ordered In0.75Ga0.25As (space group P3m1, trigonal) was studied in MACE-MPA-0 (machine-learned potential), where its E_form equals -0.26 eV atom⁻¹.

TiTaWSi6 (space group P2, monoclinic) was studied in r2SCAN, where its V/N equals 13.9 Å^3/atom.

hexagonal Mg2Ni ((11-20)-plane biaxial strain: -1%) was studied in r2SCAN, where its density of states within about 0.4 eV of the Fermi energy equals 0.457 states/eV per atom.

Li9P2N (space group R-3m) (+3% biaxial strain in the (10-10) plane) was studied in MACE-MPA-0+D3(BJ) (machine-learned potential), where its V/N equals 16.4 Å^3/atom.

A 2D sheet of WNbS3Se (-1.5% in-plane uniaxial strain perpendicular to the shortest lattice vector) was studied in GFN1-xTB (tight binding), where its density of states within about 0.2 eV of the Fermi energy equals 0.728 states/eV per atom, its elastic strain energy equals 1.431 meV atom⁻¹ and its uniaxial membrane stress (negative in compression) equals -1.099 N/m.

Within PBE, Pb2ZrSnO6 (space group I4mm, tetragonal) ((001)-plane biaxial strain: +0.5%) is found to have a strain perpendicular to the (001) plane of -0.410 %.

Within PBEsol, GaScO3 (space group C2/m, monoclinic) is found to have a V/N of 10.9 Å^3/atom.

ReAuZn2 (space group P4/mmm, tetragonal) was studied in PET-OMat-S (machine-learned potential), where its c44 equals 38.11 GPa, its Poisson's ratio (Voigt–Reuss–Hill average) equals 0.406, its longitudinal wave speed c_L in a polycrystal equals 3.717 km/s, its speed of sound (shear waves, polycrystal) equals 1.480 km/s and its elastic Debye temperature θ_D equals 201.1 K.

wurtzite CdSe (space group P63mc) was studied in LDA (remark: without LO-TO splitting), where its top zone-centre optical mode equals 192 cm-1.

Within MACE-MPA-0 (machine-learned potential), HfZr2TaN4 (space group P4mm, tetragonal) is found to have a V/N of 11.8 Å^3/atom.

Mg4CdZnO6 (space group P2/m, monoclinic) (pressure: 16 GPa) was studied in HSE06@PBE, where its calculated energy gap equals 4.63 eV.

Within PBEsol, ordered Si0.5Ge0.5 (space group Pmma, orthorhombic) is found to have a softest optical mode frequency at q = 0 (negative if unstable) of 93.10 cm-1.

Within MACE-MPA-0 (machine-learned potential), 2H-LiNbS2 (space group P63/mmc, hexagonal) is found to have a V/N of 16.0 Å^3/atom. Experimentally, it has a volume of 15.49 Å³/atom (diffraction).

Within PBEsol, a 2D sheet of In5GaS6 is found to have an average nearest-neighbor distance ⟨d_NN⟩ of 2.452 angstrom, a distance between the outermost atomic planes of 5.063 angstrom, a length of lattice vector a of 6.576 angstrom and a mean S-site bond distance (CN = 3) of 2.487 angstrom.

Within PBE, cubic BaTiO3 (space group Pm-3m, cubic) is found to have a length of lattice vector a of 4.033 angstrom, a density of 5.902 g cm⁻³ and an average nearest-neighbor distance ⟨d_NN⟩ of 2.184 angstrom. In the lab, it shows a = 4.012 Å (cubic perovskite, above 200 C) and a density of 6.02 g/cm³ (cubic).

Within r2SCAN, SrSi2Ge (space group P4/mmm, tetragonal) (pressure: 0.5 GPa) (remark: doubtful) is found to have a density of states within about 0.2 eV of the Fermi energy of 0.260 states/eV per atom and a Fermi-surface average of v_F of 6.610 10⁵ m/s.

Ag2In (space group Amm2) was studied in PBE, where its V/N equals 19.8 Å^3/atom.

Within r2SCAN, TlF (space group Fm-3m, cubic) (remark: without LO-TO splitting) is found to have a top zone-centre optical mode of 63 cm-1.

Within TPSS, MoCoAl10 (space group R-3, rhombohedral) ((0001)-plane biaxial strain: +2.4%) is found to have a calculated energy gap of 0.00 eV.

Within PBE, CrFeCoSi (space group F-43m, cubic) (pressure: 10 GPa) is found to have a length of lattice vector a of 5.574 angstrom, a density of 7.474 g cm⁻³, an average nearest-neighbor distance ⟨d_NN⟩ of 2.414 angstrom, a shortest Si–X distance (X in the first shell) of 2.414 angstrom, a first-shell Si bond distance (max.) of 2.414 angstrom and a relative volume variation of -4.327 %.

TaCoAl2 (space group Fmmm) (+0.8% uniaxial strain along [010]) was studied in PBEsol, where its first-shell Al bond distance (max.) equals 2.754 angstrom and its mean transverse normal strain equals -0.233 %.

Within PBE, InGaZnO4 (space group R3m, rhombohedral) ((0001)-plane biaxial strain: +2.4%) is found to have an elastic strain energy of 9.602 meV atom⁻¹ and an average in-plane normal stress (+ tensile, − compressive) of 5.166 GPa.

Within HSE06, K2NaFeF6 (space group Fm-3m, cubic) (at the lattice parameters of Rb2NaFeF6) is found to have a highest spin magnetic moment among all atomic sites of 4.347 μB.

alpha-cristobalite SiO2 was studied in SevenNet-l3i5 (machine-learned potential), where its V/N equals 15.4 Å^3/atom. Experiment gives it a volume of 14.11 Å³/atom (10 K, diffraction).

MgCrO2 (space group R-3m, rhombohedral) was studied in PBEsol (remark: not the ground state), where its calculated energy gap equals 0.00 eV.

Within PBE0, Al2B4N5P (space group P3m1, trigonal) is found to have a calculated E_g^dir of 1.699 eV.

Within PBE, Li2IrOsO6 (space group R-3, rhombohedral) ((0001)-plane biaxial strain: -2%) is found to have a density of states within about 0.2 eV of the Fermi energy of 0.442 states/eV per atom, an elastic strain energy of 5.986 meV atom⁻¹ and an average in-plane normal stress (+ tensile, − compressive) of -4.544 GPa.

ordered Sn0.625Ge0.375 (space group P-43m, cubic) was studied in r2SCAN, where its E_form equals 0.04 eV atom⁻¹.

Within LDA, ZnAl (space group Pm-3m, cubic) (at the lattice parameters of ZnRh) is found to have a density of states within about 0.2 eV of the Fermi energy of 0.302 states/eV per atom, a Fermi-surface average of v_F of 16.19 10⁵ m/s, a c11 of 131.7 GPa, a c12 of 188.5 GPa and a c44 of 76.00 GPa.

Within PBEsol, Ba2LaRuO6 (space group R-3) (remark: not the ground state) is found to have a c11 of 171.4 GPa, a c12 of 136.1 GPa, a c13 of 103.1 GPa, a c33 of 172.8 GPa, a c44 of 32.75 GPa and a highest spin magnetic moment among all atomic sites of 1.490 μB. In experiments on Ba2LaRuO6 (P-1), the ordered moment is 1.96 μB (powder, for Ru, neutron diffraction).

Ge6SSe2Te3 (space group C2, monoclinic) ((001)-plane biaxial strain: -0.5%) was studied in HSE06@PBE (remark: doubtful: the step to a band edge, which was taken from another method's bands, may not hold here), where its calculated energy gap equals 0.55 eV.

Within r2SCAN, CdGeAs2 (space group Amm2) (-2% biaxial strain in the (001) plane) is found to have a density of states within about 0.4 eV of the Fermi energy of 0.247 states/eV per atom.